First-principles data

r²SCAN run on monoclinic InVO4 (C2/m) finished: V/N = 14 Å3/atom; vs experimental value: InVO4 (Cmcm): volume = 13.53 Å³/atom (diffraction)
r2SCAN+rVV10 run on half-Heusler HfIrSb (F-43m) finished: V/N = 21 Å3/atom
optB86b-vdW run on InTl2 (Immm, orthorhombic) finished: V/N = 28 Å3/atom
r2SCAN+rVV10 run on Bi3Pb6Tl (R-3m, rhombohedral) finished: V/N = 31 Å3/atom